DFT results

EV93 run on Ca3Mg3Ga2 [P-62m] finished: density of states within about 0.2 eV of the Fermi level = 0.559 states/eV per atom
r²SCAN run on ZrTaTi2Ge2 [P4mm] finished: density of states within about 0.2 eV of the Fermi level = 0.677 states/eV per atom
r²SCAN run on Ba2PdAuP2 [P-6m2] (remark: doubtful: the average over energy may be far from the value at the Fermi level itself, and can even change the other way) finished: density of states within about 0.2 eV of the Fermi level = 0.192 states/eV per atom
r²SCAN run on TiHfNiAu [P4mm], on the lattice of TiTaNiAu finished: density of states within about 0.2 eV of the Fermi level = 0.586 states/eV per atom, mean Fermi velocity = 3.629 10⁵ m/s, Drude plasma energy (mean over directions) = 4.135 eV, Drude plasma energy (in the basal plane) = 4.376 eV, Drude plasma energy (along c) = 3.604 eV, resistivity times mean free path, ρλ (mean over directions) = 12.51 10⁻¹⁶ Ω m²
r2SCAN+SOC run on V2Ni2PtPd [Pmm2] finished: density of states within about 0.2 eV of the Fermi level = 0.804 states/eV per atom
r2SCAN+D3(BJ)+SOC run on NbTiN2 [Pmc2_1] finished: density of states within about 0.2 eV of the Fermi level = 0.569 states/eV per atom
r2SCAN+rVV10 run on Zr3STe5 [P3m1] finished: density of states within about 0.2 eV of the Fermi level = 0.199 states/eV per atom, shear modulus (Hill average) = 19.86 GPa, Young's modulus (Hill average) = 48.30 GPa, elastic constant C11 = 81.58 GPa, elastic constant C12 = 17.42 GPa, elastic constant C13 = 10.72 GPa
r2SCAN+rVV10 run on TaRuAl [Imma] finished: density of states within about 0.2 eV of the Fermi level = 1.012 states/eV per atom
GGA-PBEsol run on AlNiCu4 [P4/mmm] (remark: doubtful: it relaxed to a cell whose proportions differ from the given one's by over 8%) finished: density of states within about 0.2 eV of the Fermi level = 0.466 states/eV per atom, elastic constant C11 = 155.6 GPa, elastic constant C12 = 188.2 GPa, elastic constant C13 = 139.4 GPa, elastic constant C33 = 230.6 GPa, elastic constant C44 = 110.3 GPa
optB86b-vdW run on NiAs-type AuSn finished: density of states within about 0.2 eV of the Fermi level = 0.332 states/eV per atom, mean Fermi velocity = 11.39 10⁵ m/s
LDA run on V5Cr [P4/mmm], on the lattice of Ta5Cr (remark: doubtful) finished: density of states within about 0.2 eV of the Fermi level = 1.915 states/eV per atom, spin polarisation near the Fermi level = -21.29 %, largest spin moment on one atom = 2.250 μB
r2SCAN+SOC run on CaZrBi2 [R-3m], +1.2% uniaxial strain along [1-100] finished: density of states within about 0.2 eV of the Fermi level = 0.262 states/eV per atom, mean Fermi velocity = 5.164 10⁵ m/s
rev-vdW-DF2 run on NiGaSn [F-43m] finished: density of states within about 0.2 eV of the Fermi level = 0.380 states/eV per atom, mean Fermi velocity = 8.795 10⁵ m/s
GGA-PBEsol run on Au4AgIn [C2/m], -1.6% uniaxial strain along [001] finished: density of states within about 0.2 eV of the Fermi level = 0.303 states/eV per atom, energy relative to the unstrained cell = 0.481 meV/atom, uniaxial stress, positive in tension = -0.795 GPa
LAK run on PtPdNi2Si2 [P4mm], -0.8% uniaxial strain along [001] finished: density of states within about 0.2 eV of the Fermi level = 0.158 states/eV per atom, energy relative to the unstrained cell = 0.500 meV/atom, uniaxial stress, positive in tension = -2.033 GPa
GGA-PBEsol run on SrCaPt2Ge6 [Amm2], on the lattice of BaSrPt2Ge6 finished: density of states within about 0.2 eV of the Fermi level = 0.321 states/eV per atom
HISS run on Hf3Mn2In [Cmmm], on the lattice of Hf3Ti2In finished: density of states within about 0.2 eV of the Fermi level = 0.503 states/eV per atom, spin polarisation near the Fermi level = -11.30 %, largest spin moment on one atom = 4.444 μB
TPSS run on TiAs [P-6m2] finished: density of states within about 0.2 eV of the Fermi level = 0.564 states/eV per atom, mean Fermi velocity = 2.873 10⁵ m/s, spin polarisation near the Fermi level = -8.21 %, largest spin moment on one atom = 0.575 μB
r²SCAN run on IrSn2 [I4/mcm] finished: density of states within about 0.2 eV of the Fermi level = 0.332 states/eV per atom, Drude plasma energy (mean over directions) = 5.134 eV, Drude plasma energy (in the basal plane) = 5.603 eV, Drude plasma energy (along c) = 4.035 eV, resistivity times mean free path, ρλ (mean over directions) = 16.60 10⁻¹⁶ Ω m², resistivity times mean free path, ρλ (in the basal plane) = 14.48 10⁻¹⁶ Ω m²
r2SCAN+SOC run on Ca2IrRhN2 [Pmmm] finished: density of states within about 0.2 eV of the Fermi level = 0.396 states/eV per atom
GGA-PBEsol run on TaNbAu3 [Cmcm] finished: density of states within about 0.2 eV of the Fermi level = 0.656 states/eV per atom
mBEEF run on Ti6HfAl [P-6m2] finished: density of states within about 0.2 eV of the Fermi level = 0.817 states/eV per atom
r2SCAN+D3(BJ)+SOC run on 2H-VTe2 [P6_3/mmc] finished: density of states within about 0.2 eV of the Fermi level = 0.175 states/eV per atom, largest spin moment on one atom = 1.235 μB, largest orbital moment on one atom, in size = 0.011 μB
r2SCAN+SOC run on BaMn2Bi2 [P-3m1] (remark: not the ground state) finished: density of states within about 0.2 eV of the Fermi level = 0.209 states/eV per atom, largest spin moment on one atom = 4.439 μB, largest orbital moment on one atom, in size = 0.030 μB [experiment: BaMn2Bi2 (ThCr2Si2-type, I4/mmm): ordered moment 3.83 μB (single crystal, for Mn, 4 K, single-crystal neutron diffraction)]
r²SCAN run on Ni5CuAl4 [P4/mmm] finished: density of states within about 0.2 eV of the Fermi level = 0.447 states/eV per atom
OFR2 run on Cs2NaZnF6 [Fm-3m] (remark: doubtful: the average over energy may be far from the value at the Fermi level itself, and can even change the other way) finished: density of states within about 0.2 eV of the Fermi level = 0.906 states/eV per atom
PBEsol+SOC run on Ti2PdNiZn2In2 [P-4m2] finished: density of states within about 0.2 eV of the Fermi level = 0.536 states/eV per atom
vdW-DF-cx run on Ag4Al3 [Immm], +2% biaxial strain in the (001) plane finished: density of states within about 0.2 eV of the Fermi level = 0.286 states/eV per atom
optB88-vdW run on Al5P2As2Bi [R3m] finished: density of states within about 0.2 eV of the Fermi level = 0.071 states/eV per atom
LDA run on CoNi3Pd2 [P3m1] finished: density of states within about 0.2 eV of the Fermi level = 1.502 states/eV per atom, spin polarisation near the Fermi level = -63.13 %, largest spin moment on one atom = 1.706 μB
optB88-vdW run on TaPtCuZn [F-43m] finished: density of states within about 0.2 eV of the Fermi level = 0.333 states/eV per atom, mean Fermi velocity = 2.923 10⁵ m/s
r²SCAN run on FeS [P6_3/mmc] finished: density of states within about 0.2 eV of the Fermi level = 0.816 states/eV per atom